BEEF-vdW predicts that a neutral S interstitial in VMo2TaS8 (space group P-6m2) (36-atom cell) (remark: doubtful: the cells may differ in a second way, such as a distortion that only some of them made, so their differences needn't come from the stated change) has an electronic density of states near the Fermi level (within about 0.4 eV) of 0.322 states/eV per atom, a spin polarization ratio near the Fermi energy of -18.35 %, a total spin magnetic moment of the cell of 2.389 μ_B and a largest local spin magnetic moment μ_spin of 0.779 μ_B.
HISS gives a thin film exposing the (311) face of platinum dialuminide (~7 Å thick, outermost Al replaced by Ni) an electronic density of states near the Fermi level (within about 0.2 eV) of 0.271 states/eV per atom.
HSE06+D3 gives BiScTe3 (space group R3m) a volume per atom of 31.9 Å^3/atom.
DFT (LDA) gives Ga3In9SbSe11 (space group P-62m) (pair in the middle configuration) (remark: doubtful: it includes the strain energy of another functional's geometry) a pair interaction energy (negative = attractive) of -0.094 eV.
r2SCAN+SOC predicts that a MoTiSi4(001) slab (space group C2/m) (14.1 Å thick film) (remark: doubtful: it includes the strain energy of another functional's geometry) has a surface energy per unit area of 1.33 J/m^2.
r2SCAN+SOC gives a tin atom occupying an antimony lattice site in Ga3Au4Ba2Sb (space group P-4m2) (1 out of 4) an electronic density of states near the Fermi level (within about 0.4 eV) of 0.446 states/eV per atom.
r2SCAN+SOC gives tungsten diarsenide (space group C2/m) an electronic density of states near the Fermi level (within about 0.2 eV) of 0.349 states/eV per atom.
DFT (LDA) predicts that an ultrathin sheet of ordered Hf0.75Ti0.25S0.5Se1.5 (space group C2/m) (1-layer slab) (remark: doubtful: it includes the strain energy of another functional's geometry) has a formation energy of -1.35 eV atom⁻¹.
evGW0@PBEsol gives a neutral missing oxygen atom (site 2 of 3) in vanadium pentoxide (space group Fdd2) (28 atoms/cell) (remark: doubtful) a theoretical largest eigenvalue gap in the neighborhood of the Fermi level of 3.324 eV. When undoped V2O5 (Pmmn) is measured, the optical gap is 2.31 eV (powder, diffuse reflectance).
DFT-r2SCAN predicts that CdPdY (space group P-62m) has a volume per atom of 21.6 Å^3/atom.
TASK predicts that the (010) surface of FeSeS (space group P21/c) (5.5 Å film) has a CBM depth below vacuum of 4.09 eV.
DFT-PBEsol predicts that a thin film exposing the (001) face of Ag2Au5Pd2 (about 8 Å thick, orientation given in the ordered crystal's axes, with zinc in place of the outermost gold) has an electronic density of states near the Fermi level (within about 0.2 eV) of 0.352 states/eV per atom.